Q: What does HSEsol give for ordered MoSe<sub>1.25</sub>Te<sub>0.75</sub> (P3m1)?
A: The theoretical band gap E<sub>g</sub> is 0.69 eV.

Q: What does PBEsol give for YPdAlSi2 (I-4m2)?
A: The lowest zone-center optical phonon frequency (negative if imaginary) is 96.86 cm-1, the phonon-limited basal-plane resistivity at 300 K is 38.19 μΩ·cm, the phonon contribution to the c-axis resistivity at 300 K is 27.04 μΩ·cm, the dimensionless electron–phonon coupling λ<sub>el</sub>-ph is 0.354 and the electron mean free path at 300 K is 7.211 nm.

Task: estimate the optB86b-vdW result for pyrite-type PdSe<sub>2</sub> (+2.25% biaxial strain in the (001) plane, other dimensions held).
Answer: strain energy 11.54 meV per atom and average in-plane normal stress (+ tensile, − compressive) 3.930 GPa

Task: estimate the r2SCAN result for Ga<sub>2</sub>GeTe (I-42d).
Answer: ρ 5.317 g/cm³, average nearest-neighbor distance ⟨d<sub>NN</sub>⟩ 2.515 angstrom, lattice constant a 5.962 angstrom, c 11.94 angstrom and average distance between Ge and its 4 nearest neighbours 2.439 angstrom

Task: estimate the LDA result for Mn2AlB2 MAB phase (Cmmm) (+2% uniaxial strain along [100], other dimensions held).
Answer: density of states within about 0.2 eV of the Fermi energy 0.658 states/eV per atom, spin polarization near the Fermi level 20.74 % and maximum spin magnetic moment on a single atom 0.337 μ_B
In experiments on unstrained Mn2AlB2 (Cmmm), the ordered moment is 0.71 μB (for Mn, 1.6 K, neutron powder diffraction).

Q: What does PBEsol give for ordered YSe<sub>0.5</sub>S<sub>0.5</sub> (R3m)?
A: The density of states within about 0.2 eV of the Fermi energy is 0.172 states/eV per atom.

Task: estimate the r2SCAN result for MnCo<sub>2</sub>Ge (Fm-3m) (at 7.5 GPa).
Answer: magnetic moment per atom 1.25 μ_B/atom
Experimentally, MnCo2Ge (Fm-3m) at ambient pressure has a saturation moment per atom of 1.27 μB (magnetisation measurement).

Task: estimate the HSE06 result for Al2PSb (Pmc21) (+1% biaxial strain in the (001) plane).
Answer: theoretical band gap E<sub>g</sub> 1.44 eV